ordered In$_{0.5}$Ga$_{0.5}$S$_{0.5}$Se$_{0.5}$ [Pmn2$_{1}$, #31], -2% equibiaxial strain in (001); LDA (remark: doubtful: it relaxed to a cell whose proportions differ from the given one's by over 8%); electron effective mass 0.18 m_e
BaSr3O3 [Imm2]; HSE06; longest Sr–X distance (X = first-shell neighbor) 2.469 Å
BaTiS3 [P4mm]; HSE06; calculated direct gap E$_{g}$,dir 1.274 eV; vs experiment: BaTiS3 (quasi-1D hexagonal, P63cm): band gap = 0.35 eV (polarised infrared transmission)
CsIrS2 [R3m]; DD-r²SCANH; calculated energy gap 2.38 eV
CoCu2Al3 [P-3m1]; PBEsol; electronic DOS in a window of about ±0.2 eV centered on the Fermi energy 0.293 states/eV per atom
AuAg$_{2}$Sn$_{2}$ [Pmma, #51]; r2SCAN; ΔE$_{f}$ 0.08 eV per atom
Mo$_{10}$Si$_{6}$C [P$\bar{3}$1m, #162]; r2SCAN; electronic DOS in a window of about ±0.4 eV centered on the Fermi energy 0.748 states/eV per atom
kotulskite (PdTe); PBEsol; average volume per atom 21.0 Å^3/atom; vs experiment: volume = 21.17 Å³/atom (diffraction)
ilmenite NiTiO$_{3}$ [R$\bar{3}$, #148], uniaxially strained by +2% along [0001], zero transverse strain; HSE06; calculated energy gap 4.08 eV
Sr$_{2}$TeI$_{2}$ [P$\bar{3}$m1, #164]; r²SCAN+rVV10; electron effective mass 0.49 m_e
C6Br8O4 [P-1], at 3 GPa; rVV10; average volume per atom 18.2 Å^3/atom
Mn$_{2}$AlB$_{2}$ MAB phase [Cmmm, #65], two-up, one-down spin sequence; PBEsol; average volume per atom 8.8 Å^3/atom; vs experiment: Mn2AlB2 (Cmmm): volume = 9.35 Å³/atom (diffraction)
Ti$_{3}$MoAl$_{2}$ [P$\bar{3}$m1, #164], uniaxial strain ε = -0.75% along [0001]; r2SCAN; strain energy E$_{s}$ 0.871 meV per atom; σ (uniaxial, tension positive) -1.945 GPa
Pd$_{12}$AuPb$_{3}$ [P4/mmm, #123]; PET-OMat-S (machine-learned potential); elastic stiffness constant C$_{44}$ 52.14 GPa; VRH Poisson's ratio 0.370; isotropic aggregate V$_{P}$ 3.761 km/s; polycrystalline shear wave velocity 1.711 km/s; Debye temperature from elastic wave velocities 223.3 K
Mn$_{5}$In [Cmmm, #65], uniaxial strain ε = -2% along [010]; PBEsol; total magnetic moment per atom 0.53 μB per atom
C$_{6}$Cl$_{4}$BrNO [P2$_{1}$, #4]; r²SCAN+D3(BJ)-ATM (remark: doubtful); average high-frequency dielectric constant 3.221; mean long-wavelength refractive index 1.795